Computed values

## rock salt LaSe [Fm-3m, cubic]
r2SCAN meta-GGA results
mean atomic volume: 28 A^3/atom
measured: volume = 27.60 Å³/atom (diffraction)